First-principles data

Crystal; Space group; System; Theory; Remark; Result; measured
RbK4LiAs2; R-3m; -; DFT-HSE06; -; electron effective mass 0.17 m_e; -
In₂AlSb₃; I4/mmm; uniaxial strain ε = +1.5% along [110]; DFT-HSE06; -; calculated band gap Eg 0.00 eV; -
Ba2In2O5; Ima2; +1% biaxial strain in the (001) plane; DFT-HSE06; -; calculated band gap Eg 2.12 eV; Ba2In2O5 (Ima2): optical gap 2.94 eV (at an unstated temperature, by diffuse reflectance spectroscopy, on a polycrystal)
La₃TiSb₅; P6₃/mcm; uniaxial strain ε = -2% along [112̄0]; MS-PBEl; doubtful; DOS near EF (about ±0.4 eV) 0.403 states/eV per atom; -
alpha-lead(II) oxide; P4/nmm; +2% [110] uniaxial strain, lateral dimensions fixed; LDA (VWN); -; calculated Eg^dir 2.155 eV; unstrained PbO (P4/nmm): smallest direct gap 2.84 eV (300 K, optical absorption)
GaLuO₃; R3m; keeping the GaInO₃ lattice; DFT-PBEsol; -; electron effective mass 0.26 m_e; -
TiTa₄Hf₅; P4/mmm; -; DFT-PBEsol; without LO-TO splitting; maximum zone-center phonon frequency (no LO-TO splitting) 194 cm-1; -
TiPd; P4/nmm; -; DFT-PBEsol; -; "DOS near EF (about ±0.2 eV) 1.040 states/eV per atom; average Fermi velocity 2.708 10⁵ m/s"; -
HfTi₂Se₆; P3̄1m; 33% unlike-species pairs, P3̄1m ordering; rev-vdW-DF2; -; enthalpy of formation -1.20 eV per atom; -
nitronium nitrate (N2O5); P63/mmc; at 0.5 GPa; r2SCAN+D4; -; electron effective mass 8.16 m_e; -
sodium oxide (Na₂O); Fd3̄m; under biaxial strain of +2% in the (111) plane; r2SCAN+D3(BJ)-ATM; -; calculated Eg^dir 1.504 eV; -
Au3Ag4; Immm; -; SevenNet-l3i5 (machine-learned potential); -; compression modulus 111 GPa; -
BaPdAs; P6̄m2; -; GW (G₀W₀@PBEsol); -; calculated band gap Eg 0.00 eV; -
NbW₃Se₆Te₂; P6̄m2; -; DFT-r2SCAN; doubtful: it includes the strain energy of another functional's geometry; enthalpy of formation -0.54 eV per atom; -
BaO6; C2/c; +2.4% shear strain between [001] and [010]; DFT-r2SCAN; -; "average distance from each atom to its closest neighbor 1.517 Å; shortest Ba nearest-neighbour distance 2.745 Å; maximum first-shell bond length around barium 2.973 Å"; -
TaHg3; P-6m2; on the lattice of TaAu3; DFT-r2SCAN; -; Debye temperature from elastic wave velocities 226.2 K; -
W₂Si₃Ge; Amm2; -; DFT-PBEsol; -; volume 13.8 Å3/atom; -
LaCoZn₃; Pm3̄m; under 10 GPa pressure; PBEsol+DMFT; -; calculated band gap Eg 0.00 eV; -
Ag₂GeTe₃; Cmc2₁; -; DFT-HSE06; -; calculated Eg^dir 0.748 eV; -
cubic perovskite BTO; -; sheared by +3% between the [001] and [110] axes; DFT-PBEsol; -; "wavenumber of the lowest-lying optical phonon at the Brillouin zone centre (negative if imaginary) -185.6 cm-1; average high-frequency dielectric constant 6.779; n∞ (orientational average) 2.604"; "unstrained BaTiO3 (P4mm): electronic permittivity 5.8 (from n squared); unstrained BaTiO3 (cubic perovskite, Pm-3m): refractive index 2.43 (visible light, above 120 C)"
Al8C2S7O; Cm; -; DFT-HSE06; -; calculated band gap Eg 3.12 eV; -
GeSe; Pmma; -; r2SCAN+D3(BJ); -; calculated band gap Eg 0.00 eV; GeSe (Pnma): band gap 1.08 eV (powder, optical reflectance)
InGaB2As4; P1; +1.5% biaxial strain in the (001) plane, other dimensions held; DFT-HSE06; -; calculated band gap Eg 0.79 eV; -
TiRhP; Pnma; -; DFT-PBEsol; -; volume 13.4 Å3/atom; -
pyrite iridium oxide; -; under 20 GPa pressure; DFT-r2SCAN; -; DOS near EF (about ±0.4 eV) 0.593 states/eV per atom; -
BaLaCuS₂Se; Cmcm; -; DFT (LDA); doubtful: it includes the strain energy of another functional's geometry; enthalpy of formation -1.74 eV per atom; -
Hf₂PdN; Cmcm; uniaxial strain ε = +2% along [100]; HSE12s; -; DOS near EF (about ±0.2 eV) 0.517 states/eV per atom; -
YCr₂Ga₂; I4/mmm; -; DFT-r2SCAN; -; calculated band gap Eg 0.00 eV; -
Au₂CuAlTe₄; Fmm2; -; DFT-PBEsol; -; volume 28.2 Å3/atom; -
CuIr7; Fm-3m; -3% biaxial strain in the (001) plane, other dimensions held; DFT-PBEsol; -; "strain energy 68.32 meV atom⁻¹; avg. in-plane stress (+ = tension) -28.63 GPa"; -
Ti₄FeAl₅; P4/mmm; -; MACE-MPA-0 (machine-learned potential); -; enthalpy of formation -0.39 eV per atom; -
ZrNiAgSi2; I-4m2; -; DFT-PBEsol; -; compression modulus 161 GPa; -